DFT results

Compound & Symmetry & Case & Theory & Theoretical electronic band gap [eV] & experimental value \\
\hline
Tl₂AuI₃Br₂ & P1̄ & - & GW (G0W0 from r2SCAN) & 1.05 & - \\
Al₃Cu₇ & Cm & - & DFT (PBEsol) & 0.00 & - \\
GaAl₅P₄Sb₂ & Cm & - & HSE06@PBE & 1.26 & - \\
Ti₃Ni₂Al & P4/mmm & - & HSE06 hybrid DFT & 0.00 & - \\
TaMo₁₅ & Pm3̄m & +0.5% biaxial strain in the (001) plane & HSE06 hybrid DFT & 0.00 & - \\
GeSe (germanium(II) selenide) & Pmma & - & TM & 0.00 & GeSe (Pnma): band gap 1.0 eV (single crystal, optical absorption) \\
SbSeO & I4/mmm & - & HSE06 hybrid DFT & 0.53 & - \\
Sr₄Al₅Cd & Amm2 & - & HSE06 hybrid DFT & 0.00 & - \\